* WMo₃O₁₂ (Pm, No. 6), +5.4% [100]/[001] shear strain: DFT (PBE) calculated band gap 1.40 eV
* Li₂TaNbO₆ (R-3, No. 148), +0.75% [1-100] uniaxial strain: DFT (PBEsol) calculated direct gap Eg,dir 2.821 eV
* NbAlB₄ (Pmmm, No. 47): DFT-LDA mean density of states in a window of roughly ±0.2 eV centred on EF 0.225 states/eV per atom
* FeNbO4 (I-4m2): DFT (PBE) (remark: not the ground state) total magnetic moment per atom 0.81 μB per atom
* Ge3Si (P-3m1), -0.8% uniaxial strain along [0001]: Tersoff (force field) cell volume per atom 21.8 A^3/atom
* GaS, 2D slab, constrained to the GaSe lattice: HSE06 hybrid DFT calculated band gap 2.60 eV
* HfZrGe₄Si₂O₁₆ (C2/m, No. 12), -0.75% equibiaxial strain in (001): DFT (PBEsol) longest Ge bond length in the first coordination shell 1.914 Å, perpendicular strain ε⊥ along the (001) normal 0.811 %
* HgZnTe₂ (P-4m2, No. 115), -2.25% strain along [110], no Poisson relaxation: PBE+D4 frequency of the lowest Γ-point optical mode (negative values denote imaginary frequencies) -98.09 1/cm
* Co₂NiCu (Cm, No. 8): DFT (PBEsol) mean density of states in a window of roughly ±0.2 eV centred on EF 1.151 states/eV per atom, avg. Fermi velocity vF 2.237 10⁵ m/s, spin polarisation of the electronic states near the Fermi level -71.70 %, largest on-site spin moment 1.577 μB
* MnCo₃ (P4/mmm, No. 123): DFT (PBEsol) total magnetic moment per atom 2.07 μB per atom; vs observed: Co0.75Mn0.25 (alloy, Fm-3m): saturation moment per atom = 0.5 μB (magnetisation)
* GaAl₂As₃ (P3m1, No. 156): GFN1-xTB (tight binding) cell volume per atom 22.4 A^3/atom
* CuZnSe₂ (R3m, No. 160), +1% equibiaxial strain in (0001): DFT (PBE) cell volume per atom 22.5 A^3/atom